## Rh2CrGa [I4/mmm]
r²SCAN results
color coordinate L*: 82
a* (CIELAB colour): -2
b* coordinate in CIELAB colour space: 7
CIE 1976 a,b chroma: 7

## VFeRh2 [P4/mmm, no. 123]
r²SCAN results
ωp: 5.17 eV
root mean square (RMS) electron velocity on the Fermi surface: 4.35 ×10⁵ m/s
resistivity–mean free path product (ρλ): 8.84 ×10⁻¹⁶ Ω m²
minimum plasma frequency: 4.89 eV
ħω_p (max): 5.29 eV
ρλ along the most favorable axis: 8.40 ×10⁻¹⁶ Ω m²

## K3Li2ZnF8 [C2/m, no. 12]
r²SCAN results
EFG tensor eigenvalue Vzz for Li: 0.099 ×10²¹ V/m²
lithium electric field gradient (EFG) asymmetry parameter: 0.38
magnitude of the Li quadrupole coupling constant: 0.096 MHz
max. NQR freq. (Li): 0.049 MHz
EFG tensor eigenvalue Vzz for Zn: 2.09 ×10²¹ V/m²
zinc electric field gradient (EFG) asymmetry parameter: 0.83

## BaPdAgSb2 [I-4m2, no. 119]
r²SCAN+rVV10 results
ρλ along the worst axis: 23.3 ×10⁻¹⁶ Ω m²

## HoNiGa2 [Cmcm, no. 63]
r²SCAN results
mean Bader atomic volume of holmium: 16.1 Å^3
mean Bader atomic volume of nickel: 15.7 Å^3
mean Bader atomic volume of gallium: 17.7 Å^3

## Mg3CdTe4 [P-4m2, no. 115]
GW (G0W0@r²SCAN) results
computed E_gap: 3.39 eV
experiment: Mg3CdTe4 (alloy, F-43m): band gap 2.8 eV (film)

## PdSnSe [Pca21, no. 29]
r²SCAN results
interband contribution to ε2 at 0.5 eV: 5.0
interband contribution to ε2 at 0.75 eV: 15
interband contribution to ε2 at 1 eV: 20
interband contribution to ε2 at 1.25 eV: 20
interband contribution to ε2 at 1.5 eV: 20
interband contribution to ε2 at 2 eV: 32

## K3Ac2NpS6 [C2/m, no. 12]
r²SCAN+rVV10 results
mean Bader atomic volume of potassium: 21.6 Å^3
mean Bader atomic volume of actinium: 25.0 Å^3
mean Bader atomic volume of neptunium: 21.8 Å^3
mean Bader atomic volume of sulfur: 36.2 Å^3

## VCo6Ga [P4/mmm, no. 123]
r²SCAN results
computed E_gap: 0.00 eV

## Ca2YAgTe4 [P2/m, no. 10]
r²SCAN+rVV10 results
formation energy per atom: -1.44 eV atom⁻¹

## Sc2PtAg [P4/mmm]
r²SCAN results
ρλ along the worst axis: 10.1 ×10⁻¹⁶ Ω m²

## C10H20O3S2 [P-1, no. 2]
r²SCAN+rVV10 results
formation energy per atom: -0.24 eV atom⁻¹

## CaMn4Se8 [R-3m, no. 166]
r²SCAN results
ρλ along the worst axis: 68.6 ×10⁻¹⁶ Ω m²
transport spin polarization: 100 %

## Sr3In4Sn2 [C2/m, no. 12]
r²SCAN results
average interband ε₂ between 800 and 2500 nm: 17

## TaPd12Cu6 [R-3, no. 148]
r²SCAN results
Ta 5d electron count per atom (filled states): 3.5
centre of gravity of the occupied Ta 5d states with respect to the Fermi energy: -3.57 eV
Pd 4d electron count per atom (filled states): 9.4
centre of gravity of the occupied Pd 4d states with respect to the Fermi energy: -2.86 eV
Cu 3d electron count per atom (filled states): 9.8
centre of gravity of the occupied Cu 3d states with respect to the Fermi energy: -2.25 eV

## SrBe6ON4 [C2/c]
r²SCAN+SOC results
valence-band spin-splitting energy: 0.00 meV
linear-in-k valence-band spin-splitting parameter: 0.00 eV Å
conduction-band spin splitting Δc: 0.00 meV
coefficient α of the linear-in-k spin splitting in the conduction band: 0.00 eV Å

## LaEuIr2B2N2 [P4mm, no. 99]
r²SCAN results
DOS at the Fermi level (SOC included): 0.65 per eV per atom

## C26H16CuN4O4 [P-1, no. 2]
r²SCAN+rVV10 results
elastic stiffness constant C11: 27.2 GPa
elastic stiffness constant C12: 31.7 GPa
elastic stiffness constant C13: 18.4 GPa
elastic stiffness constant C22: 52.9 GPa
elastic stiffness constant C23: 8.4 GPa
elastic stiffness constant C33: 41.2 GPa

## ScHfAs2 [I41/amd, no. 141]
r²SCAN results
centre of gravity of the occupied As 4p states with respect to the Fermi energy: -3.84 eV

## C2H4O2N2 [P21/c]
r²SCAN+rVV10 shifted to the HSE06 gap results
index of refraction at 18° to the a-axis for a wavelength of 589 nm: 1.48
index of refraction along b at a wavelength of 589 nm: 1.71
refractive index at 38° from [001] at a wavelength of 589 nm: 1.97

## Mn2PtSe6 [C2/m, no. 12]
r²SCAN+rVV10 results
bulk modulus B0: 36 GPa

## CaAuSi [Pnma, no. 62]
r²SCAN results
400–700 nm absorption cross section per volume of a sphere in water in the small-particle limit: 15 μm²/μm³
700–1350 nm absorption cross section per volume of a sphere in water in the small-particle limit: 8.2 μm²/μm³

## barium tetrafluoroborate [R-3m, no. 166]
r²SCAN results
avg. Bader charge (Ba): 1.81 e
avg. Bader charge (B): 2.52 e
avg. Bader charge (F): -0.86 e

## Rb4NaMg3F12 [Im-3m]
r²SCAN results
μ0M: 0.041 T
spin polarization ratio at the Fermi level: -99 %